PtTiSi in Pnma, orthorhombic, -1.5% biaxial strain parallel to (001) | PET-MAD-S 1.6 (machine-learned potential) (remark: without LO-TO splitting) | highest Γ-point phonon frequency: 434 cm^-1
zinc-blende SiGe in F$\bar{4}$3m, cubic, +1% biaxial strain parallel to (001) | GFN1-xTB (tight binding) (remark: without LO-TO splitting) | highest Γ-point phonon frequency: 326 cm^-1 [measured: Si0.5Ge0.5 (diamond-type random alloy, Fd-3m): highest zone-centre phonon = 490 cm⁻¹ (film, 300 K, Raman scattering)]
GaCu$_{2}$ScO$_{4}$ in P$\bar{3}$m1, trigonal, keeping the ScCu$_{2}$InO$_{4}$ lattice | LDA (remark: without LO-TO splitting) | highest Γ-point phonon frequency: 701 cm^-1
Si3Ge2Sn in P3m1, +0.5% biaxial strain in the (0001) plane | GFN1-xTB (tight binding) (remark: without LO-TO splitting) | highest Γ-point phonon frequency: 450 cm^-1
Cd4SeTe3 in P3m1, -2% biaxial strain in the (0001) plane | PBE (remark: without LO-TO splitting) | highest Γ-point phonon frequency: 177 cm^-1
SiSn in Pmma, orthorhombic, -3.6% biaxial strain parallel to (100) | PET-MAD-S 1.6 (machine-learned potential) (remark: without LO-TO splitting) | highest Γ-point phonon frequency: 422 cm^-1
CsBrF$_{6}$ in R$\bar{3}$, rhombohedral | PBEsol (remark: without LO-TO splitting) | highest Γ-point phonon frequency: 551 cm^-1 [measured: highest zone-centre phonon = 562 cm⁻¹ (powder, Raman)]
Zn$_{3}$CdO$_{4}$ in Amm2, orthorhombic | SevenNet-l3i5+D3(BJ) (machine-learned potential) (remark: without LO-TO splitting) | highest Γ-point phonon frequency: 535 cm^-1